Simulation summary

We ran DFT (r2SCAN) on Mo7Ta in No. 71 and found that its energy of formation is -0.07 eV/atom. We ran DFT (r2SCAN) on Al3NiY in No. 62 and found that its energy of formation is -0.63 eV/atom. Experiment gives it a formation enthalpy of -299 kJ/mol (high-temperature direct synthesis calorimetry). When AuSb2 in No. 205 is calculated with DFT (r2SCAN), the energy of formation is -0.06 eV/atom. In experiments on it, the formation enthalpy is -19.5 kJ/mol (298 K). We ran DFT (r2SCAN) on HfMoTc2 in Fm-3m and found that its energy of formation is -0.32 eV/atom. When InNi5Sc12 in No. 71 is calculated with DFT (r2SCAN), the energy of formation is -0.37 eV/atom. We ran r2SCAN+D4 on LaS5 in No. 63 and found that its energy of formation is -0.66 eV/atom. When ordered In0.75Ga0.25P in No. 215 is calculated with r2SCAN+rVV10, the energy of formation is -0.37 eV/atom. We ran HSE06+D3 on Cd3Te2S in P3m1 and found that its energy of formation is -0.52 eV/atom. When V2Si2O7 in No. 2 is calculated with r2SCAN+U, the energy of formation is -2.81 eV/atom. When B2O3-II is calculated with DFT (r2SCAN), the energy of formation is -2.53 eV/atom. As measured, B2O3 (phase not stated) has a formation enthalpy of -1263.6 kJ/mol (298 K). When TlNb8C4 in No. 12 is calculated with DFT (r2SCAN), the energy of formation is -0.48 eV/atom. We ran r2SCAN+D4 on BiZr in No. 63 and found that its energy of formation is -0.49 eV/atom. We ran rev-vdW-DF2 on ZrSBr in No. 59 and found that its energy of formation is -1.62 eV/atom. We ran DFT (r2SCAN) on Ce3Te4 in No. 220 and found that its energy of formation is -1.77 eV/atom. In experiments on it, the formation enthalpy is -1140 kJ/mol (calorimetry). We ran r2SCANh on double perovskite NbScCa2O6 and found that its energy of formation is -3.44 eV/atom. When IrFe3 in No. 225 is calculated with DFT (r2SCAN), the energy of formation is -0.16 eV/atom. When Bi4Au4Cs in No. 137 is calculated with r2SCAN+rVV10, the energy of formation is -0.14 eV/atom. We ran r2SCAN+U on Cu8Fe2O21P4 in No. 12 and found that its energy of formation is -1.64 eV/atom. When Al4CdAs4S in No. 160 is calculated with DFT (r2SCAN), the energy of formation is -0.68 eV/atom. When Al9CrO18B2 in No. 1 is calculated with r2SCAN+U, the energy of formation is -3.20 eV/atom. We ran DFT (r2SCAN) on IrLi in No. 187 and found that its energy of formation is -0.26 eV/atom. When defect chalcopyrite Ga2ZnS4 is calculated with r2SCANh, the energy of formation is -0.93 eV/atom. When Mg2AgLaF8 in No. 139 is calculated with DFT (r2SCAN), the energy of formation is -3.44 eV/atom. When AgScGe in No. 189 is calculated with DFT (r2SCAN), the energy of formation is -0.60 eV/atom.